Computed values

Compound & Symmetry & Case & Functional & Remark & Result & measured \\
\hline
rock-salt NaBr & - & +2% uniaxial strain parallel to [110] & LDA & - & volume 24.8 Å³/atom & unstrained NaBr (Fm-3m): volume = 26.65 Å³/atom (305 K, diffraction) \\
CdSnGe$_2$O$_6$ & No. 146 & - & r²SCAN & - & mean electron effective mass 0.87 m_e & - \\
Li$_3$BiS$_4$ & No. 121 & - & PET-MAD-S 1.6 (machine-learned potential) & - & shear modulus (Hill average) 13.01 GPa; Young's modulus (Hill average) 34.13 GPa; elastic constant C11 38.00 GPa; elastic constant C12 25.65 GPa; elastic constant C13 25.83 GPa; elastic constant C33 41.88 GPa & - \\
HgPb$_2$I$_4$ & No. 12 & - & PBEsol & without LO-TO splitting & highest zone-center phonon frequency 115 cm-1 & - \\
ZnAlBO4 & I-4 & +1.6% biaxial strain in the (001) plane, other dimensions held & DD-r²SCANH & - & computed band gap 7.76 eV & - \\
VMoTaO$_6$ & No. 102 & - & r²SCAN & not the ground state & density of states within about 0.4 eV of the Fermi level 0.326 states/eV per atom; spin polarisation near the Fermi level 99.96 %; largest spin moment on one atom 1.614 μB & - \\
Mg$_2$STe & No. 160 & - & PBEsol & - & static dielectric constant 7.8 & - \\
Ti$_4$C$_2$SSe & No. 187 & - & r²SCAN+SOC & - & formation energy -1.36 eV/atom & - \\